We ran hybrid DFT (HSE06) on ZrNCl (R-3m) and found that its computed band gap is 2.8 eV. Experiment gives it a band gap of 3.0 eV.